DFT results

- Bi4S3Se3 (space group C2/m): MACE-MPA-0+D3(BJ) (machine-learned potential) bulk modulus 35 GPa
- ThNi(1 0 0) slab (space group #62), 20.8 Å slab: GGA-PBEsol work function 2.80 eV
- GeHfSiO₆ (space group #1): PW91 mean electron mass 0.61 m_e
- Cd₃ZnTe₂Se₂ (space group #35): PBE0@PBE calculated widest gap near the Fermi level 1.831 eV, calculated gap between filled and empty levels 1.831 eV
- AgCuS (silver copper sulfide) (space group #63), (0 1 0) surface plane, 13.4 Å slab: HSE06 hybrid DFT calculated smallest direct gap 1.636 eV; vs lab value: bulk AgCuS (room-temperature orthorhombic (beta), Cmc21): band gap = 0.9 eV (optical diffuse reflectance)
- CdMgSTe (space group P3m1), (11-20) surface, 4.3 Å film: GGA-PBEsol electron affinity 3.44 eV
- PdTeSe(112̄0) slab (space group #156), 5.8 Å slab: PET-OMat-S (machine-learned potential) surface energy 0.50 J/m2
- GeAlAsSe (space group P4/mmm), neutral Ge vacancy, 32-atom cell: GGA-PBE density of states within about 0.4 eV of the Fermi level 0.247 states/eV per atom
- MgZn₄S₄Se (space group #8), neutral Va_S center (site 4 of 4), 30-atom simulation cell: DFT-LDA calculated widest gap near the Fermi level 1.591 eV, calculated gap between filled and empty levels 1.591 eV
- zinc-blende indium(III) phosphide(1 1 0) slab (space group #216), 8.2 Å slab: DFT-LDA electron affinity 4.19 eV; vs lab value: electron affinity = 4.38 eV (single crystal, (110) face, photoelectric threshold minus gap)
- TaNbSe₂Te₂ (space group #187), In_Nb center, doped with 25% indium: r2SCAN+rVV10 density of states within about 0.4 eV of the Fermi level 0.579 states/eV per atom
- Fe3CoPdNi (space group Amm2), (010) surface, 5.5 Å film: AM05 net moment 1.90 μB/atom
- LiBi₂NbO₆ (space group #6): GGA-PBEsol volume 16.1 Å³/atom
- W₂Mo₂Se₇Te (space group #6): HSEsol calculated band gap 1.21 eV
- Si5Ge3 (space group P-43m): WC calculated widest gap near the Fermi level 0.381 eV, calculated gap between filled and empty levels 0.381 eV
- Cs₂PdCl₄ (cesium tetrachloropalladate(II)) (space group #123), neutral Va_Pd center, 28-atom simulation cell: BLYP net spin moment of the cell 1.999 μB, largest spin moment on one atom 0.277 μB
- antifluorite lithia(1 1 1) slab, 15.9 Å slab: GGA-PBEsol mean distance to the nearest neighbour 1.979 Å, distance between the film's outermost nuclei 14.47 Å, shortest distance between two atoms 1.969 Å
- Ga₂AlAs₂Sb (space group #31): SevenNet-l3i5 (machine-learned potential) energy of formation -0.30 eV/atom
- Ca₆N₂SbAs (space group #225): PET-OMat-S+D3(BJ) (machine-learned potential) energy of formation -1.21 eV/atom
- HfGeO4 (space group Cmmm), (100) surface, 6.6 Å film: BLYP electron affinity 6.29 eV
- Cu₂GeSe₃ (copper germanium selenide) (space group #8), Sb_Ge center, 1 in every 5 substituted: GGA-PBEsol (remark: doubtful: it includes the strain energy of another functional's geometry) substitution energy 0.66 eV
- MgCdZn4O6 (space group Cm): GGA-PBE energy of formation -1.53 eV/atom
- NiIBr, 2D form: GGA-PBE (remark: doubtful) ionization energy 5.00 eV
- YScTa2O8 (space group P2), N substituting for O (next to 1 Ta), 1 in 16: GGA-PBE substitution energy 5.30 eV